First-principles data

tetragonal Nd4CdS5F4 (P4/nmm) by r2SCANh (remark: 4f moments left out) → net magnetization 0.00 μB per atom
tetragonal Sr2MnIrSi2 (P-4m2) by DFT (r2SCAN) → crystallographic density Dx 5.40 g/cm3, cohesion energy 4.49 eV per atom, total density of states (TDOS) at EF 0.28 per eV per atom
orthorhombic NiCuZn (Imm2) by DFT (r2SCAN) → calculated E_gap 0.00 eV
Al Σ5(210) with Ni by our DFT code (PBE) → grain boundary energy per unit area 0.198 J/m2, W_sep 1.82 J/m2, weakest-bound solute segregation energy -0.731 eV, grain boundary expansion 0.633 Å
Ru(substrate)/Co2/Re1/Ag1 strained by +1% by spin-polarised PBEsol → workfunction 4.85 eV, W_sep of the cap 6.62 J/m2
hexagonal PbThF6 (P-6m2) by hybrid DFT (HSE06) → calculated direct band gap 5.91 eV
hexagonal Ni2BiSb (P-6m2) by DFT (r2SCAN) → volume 18.2 Å3/atom
HF in the presence of formic acid at 3000 Pa and 175 °C by B3LYP-D3(BJ) (remark: the pressure is the additive's, beside 1,000 Pa of HF) → additive-assisted transition-state energy on oxide 0.23 eV
trigonal AgGeI3 (P3m1) by r2SCAN+rVV10 → volume 35.2 Å3/atom
NbRh3 (Pm-3m) by DFT-PBE → volume 14.7 Å3/atom [experimental value: volume = 14.43 Å³/atom (diffraction)]
orthorhombic scandium oxide hydroxide (ScO(OH)) (Cmc2_1) by r2SCAN+rVV10 → formation energy from the elements -2.85 eV per atom [experimental value: ScO(OH) (orthorhombic): formation enthalpy = -1093.3 kJ/mol (298 K)]
orthorhombic indium oxide chloride (InOCl) (Pmmn), (001)-oriented surface by r2SCAN+rVV10 → IE (semilocal DFT) 8.05 eV, electron affinity (semilocal DFT) 4.97 eV
tetragonal Mg2Pt (I4/mcm) by DFT (r2SCAN) → formation energy from the elements -0.75 eV per atom [experimental value: formation enthalpy = -0.676 eV per atom (at 298 K, by solution calorimetry)]
boron-doped silicon with a dopant concentration of 10^20.25 cm⁻³, grown at 1200 °C under a hydrogen partial pressure of 10^−1 bar and subsequently annealed at 300 °C by VASP (PBEsol) (remark: in holes, at the solubility limit) → log10 of the maximum achievable doping in cm⁻³ 20.22
double perovskite Ca2GaTaO6 by DFT (r2SCAN) → B0 185 GPa
triclinic Ba2TeI3 (P-1) by r2SCAN+rVV10 → formation energy from the elements -1.91 eV per atom
orthorhombic TlYO2Br2 (Immm) by r2SCAN+rVV10 → net magnetization 0.00 μB per atom
tetragonal Ni4OsIr3 (P-4m2) by DFT (r2SCAN) → crystallographic density Dx 16.86 g/cm3, decomposition energy (negative if stable) 16 meV/atom, cohesion energy 6.01 eV per atom, total density of states (TDOS) at EF 0.88 per eV per atom
orthorhombic aluminum chloride oxide (AlOCl) (Pmmn), (001)-oriented surface by HSE06, with the vacuum from r2SCAN+rVV10 → E_vac − E_VBM (HSE06) 8.82 eV, depth of the HSE06 conduction band edge below the vacuum level at the most stable surface 1.23 eV
orthorhombic barium fluorohydride (BaHF) (Pnma) by DFT (r2SCAN) → volume 18.8 Å3/atom
orthorhombic Na2SnSe2 (Pnma) by r2SCAN+rVV10 → formation energy from the elements -0.94 eV per atom
orthorhombic CoRhO3 (Pna2_1) by DFT (r2SCAN) → volume 9.2 Å3/atom
cubic Ca3IrO (Pm-3m), (210)-oriented surface by DFT (r2SCAN) → surface energy 0.87 J/m2
orthorhombic HfPt2 (Pnma), (210)-oriented surface by DFT (r2SCAN) → surface energy 1.80 J/m2